DFT results

[PET-OMat-S (machine-learned potential)] Bi3Au4Sb (I4/mmm, #139): volume = 25.6 Å³/atom
[PET-OMat-S (machine-learned potential)] VTi3O8 (Pm, #6): lowest optical phonon at the zone centre (negative if imaginary) = 25.73 cm⁻¹
[r²SCAN+D3(BJ)-ATM] C5H8Cl8Ta2O5 (P21/c, #14): volume = 16.0 Å³/atom
[HSE06] Ni (Pm-3n, #223): density of states within about 0.2 eV of the Fermi level = 0.126 states/eV per atom, spin polarisation near the Fermi level = 77.28 %, largest spin moment on one atom = 1.107 μB; vs expt.: Ni (Fm-3m): ordered moment = 0.6 μB (for Ni, reduced to saturation at 0 K)
[LDA] IrMnO4 (P2/m, #10), +2% biaxial strain parallel to (100): density of states within about 0.2 eV of the Fermi level = 0.510 states/eV per atom, spin polarisation near the Fermi level = 29.71 %, largest spin moment on one atom = 2.731 μB
[evGW@r²SCAN] LiSbS2 (Pnma, #62), at 3 GPa: computed band gap = 2.86 eV
[PBEsol] Ni3PtFe2 (P4/mmm, #123), -2.4% biaxial strain parallel to (001): net magnetic moment = 1.19 μB/atom
[PET-OMat-S (machine-learned potential)] ZnHgMg2S4 (R3m, #160): lowest optical phonon at the zone centre (negative if imaginary) = 31.69 cm⁻¹